DFT results

- Be2Cd3STe4 [Cm]: HSE06 computed VBM–CBM gap 1.99 eV
- Au2SSe2Si [Cmc2_1]: HSE06 (remark: doubtful: it relaxed to a cell whose proportions differ from the given one's by over 8%) CBM effective mass 0.76 m_e
- PbBe3S3Se [Pmm2]: HSE06 computed VBM–CBM gap 1.08 eV
- Cr2Se3 [P-31c], (0001)-plane biaxial strain: +3%: PBEsol computed VBM–CBM gap 0.00 eV
- FNaO2Se [P2_1/m]: r2SCAN formation energy from the elements -1.60 eV per atom
- Al5Ga2P7 [R3m]: PBEsol CBM effective mass 0.34 m_e
- L12 FePt3 [Pm-3m], +1.6% uniaxial strain along [111], other dimensions held: r2SCAN (remark: not the ground state) magnetic moment 1.18 Bohr magnetons per atom [expt.: unstrained Fe0.25Pt0.75 (alloy, Fm-3m): saturation moment per atom 0.94 μB (4.2 K, magnetization)]
- Fe2Si [P-3m1], uniaxial strain ∥ [0001]: +1.6%: WC average DOS within approximately ±0.2 eV of the Fermi level 0.580 states/eV per atom, degree of spin polarisation around EF 56.08 %, maximum local spin moment 2.530 μ_B
- BIn2LaRu2 [P4/mmm]: LAK average DOS within approximately ±0.2 eV of the Fermi level 0.338 states/eV per atom
- HfSiC2 [R3m]: r2SCAN (remark: doubtful) CBM effective mass 0.75 m_e
- CSe2 [P4_2/mnm], under an applied pressure of 1 GPa: HSE06+D3 computed lowest direct band-gap energy E_dir 2.809 eV
- AgCNO [Cmcm]: r²SCAN+rVV10 mean atomic volume 14.3 Å^3/atom
- CH7F5N6O2S [P-1], at 2 GPa: RS-DDH computed lowest direct band-gap energy E_dir 6.893 eV
- S3Se5Ti3V [P3m1], uniaxial strain ∥ [1-100]: +3%, transverse dimensions constant: r²SCAN+D3(BJ) average DOS within approximately ±0.4 eV of the Fermi level 0.378 states/eV per atom, degree of spin polarisation around EF 13.08 %, maximum local spin moment 1.226 μ_B
- FI3Si [Pnma], under an applied pressure of 4.5 GPa: r²SCAN+D3(BJ) mean atomic volume 29.2 Å^3/atom
- InSbP2O8 [C2/m]: r²SCANh reflectivity R(λ = 589 nm) 7.504 %, n at 589 nm 1.754, extinction coefficient k at 589 nm 0.000, n at 193 nm 1.849, extinction coefficient k at 193 nm 0.766
- Co2NiSi2 [R3m]: PET-OMat-S (machine-learned potential) (remark: without LO-TO splitting) top zone-centre optical mode 377 1/cm
- ordered Cd0.2Zn0.8Se [I4/mmm], with the lattice vectors of PbZn4Se5: r2SCAN mean nearest-neighbor separation 2.640 Å, mean distance between the cadmium site and the 6 closest atoms 2.820 Å
- Ge2NiP3 [Cm]: SCAN average DOS within approximately ±0.4 eV of the Fermi level 0.260 states/eV per atom
- Ge3Se12SiSn2 [P1]: HSE06 computed lowest direct band-gap energy E_dir 2.150 eV
- Ag2Cu4Al [R3m]: PET-OMat-S (machine-learned potential) mean atomic volume 14.2 Å^3/atom
- B2CaF8 [P-3m1]: LDA CBM effective mass 1.02 m_e
- Fe7Ti2 [Fmmm]: r2SCAN (remark: doubtful: it includes the strain energy of another functional's geometry) formation energy from the elements -0.05 eV per atom
- Al2C6Cl10N2S4 [P-1]: r²SCAN+D3(BJ) cell length a 6.999 Å, b 7.170 Å, lattice constant c 11.40 Å, density 2.017 g/cm^3, mean nearest-neighbor separation 1.762 Å, minimum first-shell coordination distance d_min of N 1.339 Å [expt.: a = 7.202, b = 7.229, c = 11.284 Å (293 K, X-ray diffraction, on the paper's own axes)]